Simulation summary

Compound & Space group & Case & Theory & Remark & Result & lab value \\
\hline
(110) Mn3Au4 surface & I4/mmm & slab thickness = 7.0 Å & r²SCAN & not the ground state & surface energy 1.0 J/m^2 & - \\
(110) Ir2CoPt surface & P4mm & slab thickness = 7.6 Å & vdW-DF2 & - & computed bandgap energy 0.0 eV & - \\
CoNi3 & P-6m2 & - & GGA-PBEsol & - & density of states N(E) averaged over approximately EF ± 0.2 eV 1.382 states/eV per atom; average vF 2.484 10⁵ m/s; spin polarisation of the electronic states near the Fermi level -76.59 %; largest local magnetic moment (spin contribution) 1.714 μB & CoNi3 (alloy, Fm-3m): ordered moment 1.9 μB (for Co, neutron diffuse scattering) \\
(111) Sc2CrH6 surface & Fm-3m & slab thickness = 3.7 Å & r²SCAN & - & CBM depth below vacuum 2.3 eV & - \\
Cd2HgS2Te & Imm2 & - & HSE & doubtful & directionally averaged hole effective mass (harmonic mean) 0.239 m₀ & - \\
Pb5Se5S & C2/m & - & HSE & doubtful: it includes the strain energy of another functional's geometry & E_f -0.4 eV/atom & - \\
CaLaAgSi3 & Fmmm & neutral lanthanum vacancy, 24-atom supercell, referenced to the pure elements & N12 & - & defect formation energy 4.6 eV & - \\
(001) AuHgS surface & C2/m & slab thickness = 19.4 Å & GGA-PBEsol & - & computed bandgap energy 0.0 eV & - \\
ordered SrAg2In1.5Al0.5 & P-4m2 & neutral indium vacancy (4-fold site), 30-atom simulation cell & r2SCAN+SOC & - & density of states N(E) averaged over approximately EF ± 0.4 eV 0.487 states/eV per atom & - \\
(010) MgHg2Se3 surface & Imm2 & slab thickness = 12.9 Å & DFT-LDA & - & VBM depth below vacuum 5.8 eV & - \\
RuCo3Si8 & Fmmm & - & TM & - & density of states N(E) averaged over approximately EF ± 0.4 eV 0.436 states/eV per atom & - \\
ordered AlP0.125As0.625Sb0.25 & Pm & - & GGA-PBEsol & - & computed largest gap near EF 0.785 eV; computed energy gap between occupied and unoccupied states 0.785 eV & - \\